Calculated properties

With Boltzmann equation in r2SCAN, we obtain for ScLaTeO₆ (space group P3̄1c, no. 163) a fraction of the phonon thermal conductivity carried by interband tunneling at room temperature (r2SCAN BTE) of 5.24 %, a κ_ph anisotropy ratio (max/min, 300 K, r2SCAN-BTE) of 1.20, a lowest directional κ_L at room temperature (r2SCAN, phonon BTE) of 5.15 W/m-K, a mean fractional phonon linewidth ⟨Γ/ω⟩ at room temperature from r²SCAN of 1.4 % and an average lattice thermal conductivity at room temperature (r2SCAN) of 5.82 W/m-K.
With Boltzmann equation in r2SCAN+rVV10, we obtain for AgCd2GaS4 (space group Pmn21) a fraction of the phonon thermal conductivity carried by interband tunneling at room temperature (r2SCAN BTE) of 6.03 %, a κ_ph anisotropy ratio (max/min, 300 K, r2SCAN-BTE) of 1.17, a lowest directional κ_L at room temperature (r2SCAN, phonon BTE) of 1.62 W/m-K, a mean relative phonon linewidth at room temperature (dispersion-corrected r2SCAN) of 2.2 % and a r2SCAN BTE lattice thermal conductivity at room temperature, averaged over x, y and z of 1.77 W/m-K.
With Boltzmann equation in r2SCAN, we obtain for Y4InN3 (space group P63/mmc) a fraction of the phonon thermal conductivity carried by interband tunneling at room temperature (r2SCAN BTE) of 2.75 % and a mean fractional phonon linewidth ⟨Γ/ω⟩ at room temperature from r²SCAN of 1.5 %.
Calculations on TaI₄ (space group C2/m, no. 12) with Boltzmann equation in r2SCAN+rVV10 yield a fraction of the phonon thermal conductivity carried by interband tunneling at room temperature (r2SCAN BTE) of 4.80 %, a κ_ph anisotropy ratio (max/min, 300 K, r2SCAN-BTE) of 6.51, a lowest directional κ_L at room temperature (r2SCAN, phonon BTE) of 0.52 W/m-K, a mean relative phonon linewidth at room temperature (BTE, r2SCAN) of 1.77 % and a r2SCAN BTE lattice thermal conductivity at room temperature, averaged over x, y and z of 1.52 W/m-K.
Calculations on olivine-type Ca₂SiSe₄ with Boltzmann equation in r2SCAN yield a fraction of the phonon thermal conductivity carried by interband tunneling at room temperature (r2SCAN BTE) of 8.33 %, a κ_ph anisotropy ratio (max/min, 300 K, r2SCAN-BTE) of 1.88, a minimum over directions of the r2SCAN lattice thermal conductivity (LTC) at room temperature of 1.65 W/m-K, a mean relative phonon linewidth at room temperature (BTE, r2SCAN) of 1.70 % and a r2SCAN BTE lattice thermal conductivity at room temperature, averaged over x, y and z of 2.35 W/m-K.
With Boltzmann equation in r2SCAN+rVV10, we obtain for ordered CaTe₀.₅Se₀.₅ (space group R3m, no. 160) a fraction of the phonon thermal conductivity carried by interband tunneling at room temperature (r2SCAN BTE) of 2.30 %, a κ_ph anisotropy ratio (max/min, 300 K, r2SCAN-BTE) of 1.67, a lowest directional κ_L at room temperature (r2SCAN, phonon BTE) of 1.66 W/m-K, a mean relative phonon linewidth at room temperature (BTE, r2SCAN) of 2.07 %, a r2SCAN BTE lattice thermal conductivity at room temperature, averaged over x, y and z of 2.40 W/m-K and an average κ_lat (r2SCAN+vdW, 300 K, grain size 20 nm) of 1.38 W/m-K.
Calculations on TeSe2 (space group C2) with Boltzmann equation in r2SCAN+rVV10 yield a fraction of the phonon thermal conductivity carried by interband tunneling at room temperature (r2SCAN BTE) of 1.89 %, a κ_ph anisotropy ratio (max/min, 300 K, r2SCAN-BTE) of 3.31, a lowest directional κ_L at room temperature (r2SCAN, phonon BTE) of 1.11 W/m-K, a mean relative phonon linewidth at room temperature (BTE, r2SCAN) of 2.09 % and a mean phonon thermal conductivity κ_ph at room temperature calculated using r2SCAN with van der Waals corrections of 2.11 W/m-K.
With Boltzmann equation in r2SCAN+rVV10, we obtain for ordered Bi₂Te₁.₅Se₁.₅ (space group R3m, no. 160) a fraction of the phonon thermal conductivity carried by interband tunneling at room temperature (r2SCAN BTE) of 10.00 %, a mean relative phonon linewidth at room temperature (BTE, r2SCAN) of 3.40 % and a r2SCAN BTE lattice thermal conductivity at room temperature, averaged over x, y and z of 1.58 W/m-K.
Calculations on SrNaAs (space group P6̄2m, no. 189) with Boltzmann equation in r2SCAN yield a fraction of the phonon thermal conductivity carried by interband tunneling at room temperature (r2SCAN BTE) of 5.85 %, a lattice thermal conductivity anisotropy κ_max/κ_min at room temperature (r2SCAN) of 1.33, a minimum over directions of the r2SCAN lattice thermal conductivity (LTC) at room temperature of 2.30 W/m-K, a mean fractional phonon linewidth ⟨Γ/ω⟩ at room temperature from r²SCAN of 1.3 % and a r2SCAN BTE lattice thermal conductivity at room temperature, averaged over x, y and z of 2.55 W/m-K.
Calculations on Sr2Sn (space group Pnma) with Boltzmann equation in r2SCAN yield a fraction of the phonon thermal conductivity carried by interband tunneling at room temperature (r2SCAN BTE) of 11.88 %, a κ_ph anisotropy ratio (max/min, 300 K, r2SCAN-BTE) of 1.06, a lowest directional κ_L at room temperature (r2SCAN, phonon BTE) of 1.02 W/m-K, a mean relative phonon linewidth at room temperature (BTE, r2SCAN) of 2.04 % and an average lattice thermal conductivity at room temperature (r2SCAN) of 1.06 W/m-K.
As measured, ZnSiAs2 (I-42d) has a thermal conductivity of 14 W/(m K) (300 K). With Boltzmann equation in r2SCAN+rVV10, we obtain for chalcopyrite ZnSiAs₂ a fraction of the phonon thermal conductivity carried by interband tunneling at room temperature (r2SCAN BTE) of 0.71 %, a κ_ph anisotropy ratio (max/min, 300 K, r2SCAN-BTE) of 1.12, a lowest directional κ_L at room temperature (r2SCAN, phonon BTE) of 21.09 W/m-K, a mean relative phonon linewidth at room temperature (BTE, r2SCAN) of 0.44 % and a mean phonon thermal conductivity κ_ph at room temperature calculated using r2SCAN with van der Waals corrections of 22.75 W/m-K.
When GaS (P63/mmc) is measured, the thermal conductivity is 10 W/(m K) (single crystal, in the basal plane, 295 K, steady-state heat flow). With Boltzmann equation in r2SCAN+rVV10, we obtain for beta-GaS (space group P6₃/mmc, no. 194) a fraction of the phonon thermal conductivity carried by interband tunneling at room temperature (r2SCAN BTE) of 0.18 %, a κ_ph anisotropy ratio (max/min, 300 K, r2SCAN-BTE) of 13.34, a lowest directional κ_L at room temperature (r2SCAN, phonon BTE) of 3.02 W/m-K, a mean relative phonon linewidth at room temperature (BTE, r2SCAN) of 0.47 % and a r2SCAN BTE lattice thermal conductivity at room temperature, averaged over x, y and z of 27.85 W/m-K.
Calculations on SiS₂ (space group P2₁/c, no. 14) with Boltzmann equation in r2SCAN+rVV10 yield a fraction of the phonon thermal conductivity carried by interband tunneling at room temperature (r2SCAN BTE) of 8.64 %, a κ_ph anisotropy ratio (max/min, 300 K, r2SCAN-BTE) of 3.39, a smallest principal value of the lattice thermal conductivity tensor at room temperature from r²SCAN with van der Waals interactions of 0.866 W/m-K, a mean relative phonon linewidth at room temperature (dispersion-corrected r2SCAN) of 1.3 % and a r2SCAN BTE lattice thermal conductivity at room temperature, averaged over x, y and z of 2.10 W/m-K.
With Boltzmann equation in r2SCAN, we obtain for CdHg₂MgS₄ (space group I4̄2m, no. 121) a fraction of the phonon thermal conductivity carried by interband tunneling at room temperature (r2SCAN BTE) of 11.54 %, a κ_ph anisotropy ratio (max/min, 300 K, r2SCAN-BTE) of 1.81, a minimum over directions of the r2SCAN lattice thermal conductivity (LTC) at room temperature of 0.69 W/m-K, a mean relative phonon linewidth at room temperature (BTE, r2SCAN) of 3.45 % and a r2SCAN BTE lattice thermal conductivity at room temperature, averaged over x, y and z of 1.06 W/m-K.
With Boltzmann equation in r2SCAN, we obtain for Na2CdTeS (space group P3m1) a fraction of the phonon thermal conductivity carried by interband tunneling at room temperature (r2SCAN BTE) of 12.97 %, a κ_ph anisotropy ratio (max/min, 300 K, r2SCAN-BTE) of 1.85, a lowest directional κ_L at room temperature (r2SCAN, phonon BTE) of 0.63 W/m-K, a mean relative phonon linewidth at room temperature (BTE, r2SCAN) of 6.01 % and a r2SCAN BTE lattice thermal conductivity at room temperature, averaged over x, y and z of 0.99 W/m-K.
Calculations on YLa₃O₆ (space group R3̄, no. 148) with Boltzmann equation in r2SCAN yield a fraction of the phonon thermal conductivity carried by interband tunneling at room temperature (r2SCAN BTE) of 5.74 %, a κ_ph anisotropy ratio (max/min, 300 K, r2SCAN-BTE) of 1.16, a lowest directional κ_L at room temperature (r2SCAN, phonon BTE) of 6.59 W/m-K, a mean relative phonon linewidth at room temperature (BTE, r2SCAN) of 2.21 % and an average lattice thermal conductivity at room temperature (r2SCAN) of 7.28 W/m-K.
With Boltzmann equation in r2SCAN, we obtain for GaZnAgTe₃ (space group Cm, no. 8) a fraction of the phonon thermal conductivity carried by interband tunneling at room temperature (r2SCAN BTE) of 2.07 %, a κ_ph anisotropy ratio (max/min, 300 K, r2SCAN-BTE) of 1.31, a minimum over directions of the r2SCAN lattice thermal conductivity (LTC) at room temperature of 2.71 W/m-K, a mean relative phonon linewidth at room temperature (BTE, r2SCAN) of 2.05 % and a r2SCAN BTE lattice thermal conductivity at room temperature, averaged over x, y and z of 3.08 W/m-K.
When In0.5Ga0.5As (alloy, F-43m) is measured, the thermal conductivity is 0.05 W/(cm K), or 5 W/(m K) (polycrystal, lattice part, minimum of the alloy series). Calculations on CuAu-type In₀.₅Ga₀.₅As with Boltzmann equation in r2SCAN+rVV10 yield a fraction of the phonon thermal conductivity carried by interband tunneling at room temperature (r2SCAN BTE) of 0.00 %, a κ_ph anisotropy ratio (max/min, 300 K, r2SCAN-BTE) of 1.14, a lowest directional κ_L at room temperature (r2SCAN, phonon BTE) of 19.13 W/m-K, a mean relative phonon linewidth at room temperature (BTE, r2SCAN) of 0.80 % and a r2SCAN BTE lattice thermal conductivity at room temperature, averaged over x, y and z of 20.91 W/m-K.
With Boltzmann equation in r2SCAN, we obtain for Zn₃LiKO₄ (space group Cm, no. 8) a fraction of the phonon thermal conductivity carried by interband tunneling at room temperature (r2SCAN BTE) of 7.89 %, a κ_ph anisotropy ratio (max/min, 300 K, r2SCAN-BTE) of 1.82, a lowest directional κ_L at room temperature (r2SCAN, phonon BTE) of 2.73 W/m-K, a mean relative phonon linewidth at room temperature (BTE, r2SCAN) of 3.12 % and an average lattice thermal conductivity at room temperature (r2SCAN) of 3.71 W/m-K.
With Boltzmann equation in r2SCAN, we obtain for ZnSiAsP (space group I212121) a fraction of the phonon thermal conductivity carried by interband tunneling at room temperature (r2SCAN BTE) of 0.41 %, a κ_ph anisotropy ratio (max/min, 300 K, r2SCAN-BTE) of 1.08, a lowest directional κ_L at room temperature (r2SCAN, phonon BTE) of 19.06 W/m-K, a mean fractional phonon linewidth ⟨Γ/ω⟩ at room temperature from r²SCAN of 0.7 % and a r2SCAN BTE lattice thermal conductivity at room temperature, averaged over x, y and z of 19.93 W/m-K.
Calculations on NbNa₃O₄ (space group C2/m, no. 12) with Boltzmann equation in r2SCAN yield a fraction of the phonon thermal conductivity carried by interband tunneling at room temperature (r2SCAN BTE) of 27.23 %, a κ_ph anisotropy ratio (max/min, 300 K, r2SCAN-BTE) of 1.33, a lowest directional κ_L at room temperature (r2SCAN, phonon BTE) of 1.70 W/m-K, a mean relative phonon linewidth at room temperature (BTE, r2SCAN) of 3.50 % and an average lattice thermal conductivity at room temperature (r2SCAN) of 2.03 W/m-K.
In the lab, TiMgO3 (R-3) shows a thermal conductivity of 6.7 W/(m K) (ceramic, 298 K, 1.7% porosity). With Boltzmann equation in r2SCAN, we obtain for geikielite (TiMgO₃) (space group R3̄, no. 148) a fraction of the phonon thermal conductivity carried by interband tunneling at room temperature (r2SCAN BTE) of 4.69 %, a lattice thermal conductivity anisotropy κ_max/κ_min at room temperature (r2SCAN) of 1.08, a minimum over directions of the r2SCAN lattice thermal conductivity (LTC) at room temperature of 11.35 W/m-K, a mean fractional phonon linewidth ⟨Γ/ω⟩ at room temperature from r²SCAN of 1.8 % and a r2SCAN BTE lattice thermal conductivity at room temperature, averaged over x, y and z of 11.98 W/m-K.
In the lab, As2S3 (amorphous, glass) shows a thermal conductivity of 0.17 W/(m K). Calculations on orpiment (As₂S₃) with Boltzmann equation in r2SCAN+rVV10 yield a fraction of the phonon thermal conductivity carried by interband tunneling at room temperature (r2SCAN BTE) of 3.56 %, a κ_ph anisotropy ratio (max/min, 300 K, r2SCAN-BTE) of 6.60, a lowest directional κ_L at room temperature (r2SCAN, phonon BTE) of 0.96 W/m-K, a mean relative phonon linewidth at room temperature (BTE, r2SCAN) of 1.18 % and a mean phonon thermal conductivity κ_ph at room temperature calculated using r2SCAN with van der Waals corrections of 3.41 W/m-K.
Calculations on Gd₃SbO₇ (space group Cmcm, no. 63) with Boltzmann equation in r2SCAN yield a fraction of the phonon thermal conductivity carried by interband tunneling at room temperature (r2SCAN BTE) of 28.00 % and a mean relative phonon linewidth at room temperature (BTE, r2SCAN) of 7.60 %.
Calculations on Bi₂OS₂ (space group P4/nmm, no. 129) with Boltzmann equation in r2SCAN+rVV10 yield a fraction of the phonon thermal conductivity carried by interband tunneling at room temperature (r2SCAN BTE) of 8.86 %, a κ_ph anisotropy ratio (max/min, 300 K, r2SCAN-BTE) of 4.13, a lowest directional κ_L at room temperature (r2SCAN, phonon BTE) of 0.95 W/m-K, a mean relative phonon linewidth at room temperature (BTE, r2SCAN) of 4.97 % and a r2SCAN BTE lattice thermal conductivity at room temperature, averaged over x, y and z of 2.92 W/m-K.
Calculations on AlZn₂CuTe₄ (space group I4̄2m, no. 121) with Boltzmann equation in r2SCAN yield a fraction of the phonon thermal conductivity carried by interband tunneling at room temperature (r2SCAN BTE) of 0.91 %, a κ_ph anisotropy ratio (max/min, 300 K, r2SCAN-BTE) of 1.01, a lowest directional κ_L at room temperature (r2SCAN, phonon BTE) of 11.17 W/m-K, a mean relative phonon linewidth at room temperature (BTE, r2SCAN) of 1.04 %, a r2SCAN BTE lattice thermal conductivity at room temperature, averaged over x, y and z of 11.24 W/m-K and an isotropically averaged lattice contribution to the thermal conductivity for a crystallite size of 20 nm at room temperature (DFT, r2SCAN) of 2.17 W/m-K.
With Boltzmann equation in r2SCAN, we obtain for double perovskite Ba2ScTaO6 (space group Fm-3m) a fraction of the phonon thermal conductivity carried by interband tunneling at room temperature (r2SCAN BTE) of 4.90 %, a κ_ph anisotropy ratio (max/min, 300 K, r2SCAN-BTE) of 1.00, a lowest directional κ_L at room temperature (r2SCAN, phonon BTE) of 7.53 W/m-K, a mean fractional phonon linewidth ⟨Γ/ω⟩ at room temperature from r²SCAN of 1.8 % and a r2SCAN BTE lattice thermal conductivity at room temperature, averaged over x, y and z of 7.53 W/m-K.
With Boltzmann equation in r2SCAN, we obtain for spinel Cr₂HgO₄ a fraction of the phonon thermal conductivity carried by interband tunneling at room temperature (r2SCAN BTE) of 6.00 % and a mean fractional phonon linewidth ⟨Γ/ω⟩ at room temperature from r²SCAN of 1.3 %.
Calculations on wolframite-type TaScO₄ with Boltzmann equation in r2SCAN yield a fraction of the phonon thermal conductivity carried by interband tunneling at room temperature (r2SCAN BTE) of 4.09 %, a κ_ph anisotropy ratio (max/min, 300 K, r2SCAN-BTE) of 1.76, a lowest directional κ_L at room temperature (r2SCAN, phonon BTE) of 6.75 W/m-K, a mean relative phonon linewidth at room temperature (BTE, r2SCAN) of 1.58 %, a r2SCAN BTE lattice thermal conductivity at room temperature, averaged over x, y and z of 9.45 W/m-K and an isotropically averaged lattice contribution to the thermal conductivity for a crystallite size of 20 nm at room temperature (DFT, r2SCAN) of 4.03 W/m-K.
With Boltzmann equation in r2SCAN, we obtain for ZrHf₂N₄ (space group Cmcm, no. 63) a fraction of the phonon thermal conductivity carried by interband tunneling at room temperature (r2SCAN BTE) of 3.86 %, a κ_ph anisotropy ratio (max/min, 300 K, r2SCAN-BTE) of 2.39, a minimum over directions of the r2SCAN lattice thermal conductivity (LTC) at room temperature of 8.22 W/m-K, a mean relative phonon linewidth at room temperature (BTE, r2SCAN) of 1.66 % and a r2SCAN BTE lattice thermal conductivity at room temperature, averaged over x, y and z of 12.49 W/m-K.
Calculations on GaZn₃AgS₅ (space group P1, no. 1) with Boltzmann equation in r2SCAN yield a fraction of the phonon thermal conductivity carried by interband tunneling at room temperature (r2SCAN BTE) of 3.78 %, a κ_ph anisotropy ratio (max/min, 300 K, r2SCAN-BTE) of 1.36, a lowest directional κ_L at room temperature (r2SCAN, phonon BTE) of 3.95 W/m-K, a mean relative phonon linewidth at room temperature (BTE, r2SCAN) of 1.87 % and an average lattice thermal conductivity at room temperature (r2SCAN) of 4.57 W/m-K.
Calculations on BaZrSi3O9 (space group P-6c2) with Boltzmann equation in r2SCAN yield a fraction of the phonon thermal conductivity carried by interband tunneling at room temperature (r2SCAN BTE) of 15.00 %, a κ_ph anisotropy ratio (max/min, 300 K, r2SCAN-BTE) of 1.52, a lowest directional κ_L at room temperature (r2SCAN, phonon BTE) of 2.25 W/m-K, a mean fractional phonon linewidth ⟨Γ/ω⟩ at room temperature from r²SCAN of 1.9 % and a r2SCAN BTE lattice thermal conductivity at room temperature, averaged over x, y and z of 2.64 W/m-K.